First-principles data

CuPS₃ in P4₂/mnm, no. 136 (no spin) was studied in r2SCAN, where its calculated band gap equals 1.41 eV. In the lab, CuPS3 (P42/mnm) shows a band gap of 2.2 eV (298 K, UV-vis diffuse reflectance).
Co₄(TeO₆)(TeO₃) in P-3, no. 147 was studied in r2SCAN+U+rVV10, where its bulk modulus equals 75 GPa.
Within r2SCAN+rVV10, TlBO₃ in R-3c, no. 167 is found to have a volume of 11.4 Å³/atom.
Within r2SCAN, Ti3N in R-3c is found to have a net magnetic moment of 0.00 μB/atom.
LiLa₂LuSi₂O₈F₂ in P2₁, no. 4 was studied in r2SCAN, where its mean linear thermal expansion at 300 K in the full quasi-harmonic approximation by r2SCAN equals 9.5 10⁻⁶/K, its share of the positive part of the expansion at 300 K that modes with a negative Grüneisen parameter cancel, by r2SCAN equals 0.00 %, its lowest thermal expansion in any direction at 300 K by r2SCAN equals -1.3 10⁻⁶/K and its highest thermal expansion in any direction at 300 K by r2SCAN equals 21.7 10⁻⁶/K.
Within an optimally tuned hybrid (PBE-based, with a spin-orbit correction), C₃AsN₃F₈ in C2/c, no. 15 is found to have a calculated excess of the least direct gap over the band gap, by the optimally tuned hybrid of 0.00 eV.
Within r2SCAN, AlTaO₄ in I4₁md, no. 109 is found to have a density of 7.30 g/cm³, an energy above competing phases of 42 meV/atom and a cohesive energy of 6.99 eV/atom. In experiments on AlTaO4 (alumotantite, Pbcn), the density is 7.47 g/cm³.
Within r2SCAN, the ZrAl₂Ge(112) surface in I4/mmm, no. 139 is found to have a work function of 4.04 eV.
Ag₂₄In₇Si in Pm-3m, no. 221 was studied in r2SCAN, where its bulk modulus equals 92 GPa.
Lu2(CN2)3 in C2/m was studied in r2SCAN, where its formation energy equals -0.91 eV/atom.
Within OFR2, cubic FeGe is found to have a volume of 12.2 Å³/atom. As measured, it has a volume of 12.89 Å³/atom (diffraction).
Within r2SCAN, ordered Mg₀.₇₅Zn₀.₂₅O in Pm-3m, no. 221 is found to have a shear modulus of 119 GPa and a Young's modulus of 290 GPa.
NaLiCd₂Al₂F₁₂ in P312, no. 149 was studied in the study of doping limits (r2SCAN+rVV10, against HSE06's band edges), where its p-type doping limit above the valence-band top equals 1.00 eV.
Within r2SCAN+D4, the Pa₃GeSe₂(001) surface in Immm, no. 71 is found to have a work function of 2.96 eV.
Within r2SCAN, the Th₃Pd₂Ge₄(001) surface in C2/m, no. 12 is found to have a work function of 3.81 eV.
Within r2SCAN, Li₂ThGe₂ in P2₁/m, no. 11 is found to have a volume of 18.9 Å³/atom.
KInMo₃O₈ in P6₃mc, no. 186 was studied in r2SCAN, where its shear modulus equals 31 GPa and its Young's modulus equals 78 GPa.
Within r2SCAN, MgGe₃O₇ in P-1, no. 2 is found to have a shear modulus of 107 GPa and a Young's modulus of 274 GPa.
Fe₃AlTe₂ in P6₃/mmc, no. 194 was studied in r2SCAN (remark: the magnetic order is undecided), where its net magnetic moment equals 1.23 μB/atom.
Within r2SCAN, Mn₂FeAl in Pmma, no. 51 is found to have a density of 6.03 g/cm³, an energy above competing phases of 45 meV/atom, a cohesive energy of 3.82 eV/atom and a states at Fermi level of 0.48 per eV per atom.
Within a learned potential, on a structure that the potential relaxed and DFT didn't, Nb₄B₂N₃ in P-6m2, no. 187 is found to have a volume by a learned potential, on a structure that it relaxed and DFT didn't of 10.20 Å³ per atom, a formation energy by a learned potential, on a structure that it relaxed and DFT didn't of -1.067 eV per atom and an energy above rivals by a learned potential, on a structure that it relaxed and DFT didn't of 71 meV per atom.
Within r2SCAN+rVV10, Sr₂CaWO₆ in P2₁/c, no. 14 is found to have a net magnetic moment of 0.00 μB/atom.
Within r2SCAN, Pt₃AuSb₈ in R-3, no. 148 is found to have a formation energy of -0.40 eV/atom.
HfSb₂ in P4/nmm, no. 129 was studied in r2SCAN+rVV10, where its bulk modulus equals 97 GPa.
Within r2SCAN, NaLi₄Mg₄Zn₅BeAl₅Te₂₀ in P1, no. 1 is found to have a calculated band gap of 2.45 eV.
Ni₂CuP₂ in Cmcm, no. 63 was studied in r2SCAN, where its density equals 6.22 g/cm³, its energy above competing phases equals 101 meV/atom, its cohesive energy equals 4.29 eV/atom and its states at Fermi level equals 0.46 per eV per atom.
CsThAu₂Sb₂ in P6₃/mmc, no. 194 was studied in r2SCAN, where its density equals 8.76 g/cm³, its energy above competing phases equals -35 meV/atom, its cohesive energy equals 3.87 eV/atom and its states at Fermi level equals 0.38 per eV per atom.
Hf3Zn3N in Fd-3m was studied in r2SCAN, where its volume equals 15.2 Å³/atom.
AgNi₂AlO₆ in C2/m, no. 12 was studied in r2SCAN, where its formation energy equals -1.41 eV/atom.
SmCuAl₃ in P4/nmm, no. 129 was studied in r2SCAN, where its volume equals 18.5 Å³/atom.
Ti₄Co₇Si₄ in P-43m, no. 215 (double counting: fixed, kelvin: 600) was studied in r2SCAN+DMFT at 600 K with a fixed double counting, where its magnetic ions' share of the states at the poorer edge of the gap by DMFT, taken as 0 if there is no gap or a wide band sets it equals 0.00 %.
Cd4Te2SeS in Pc was studied in HSE06, where its calculated band gap equals 1.70 eV.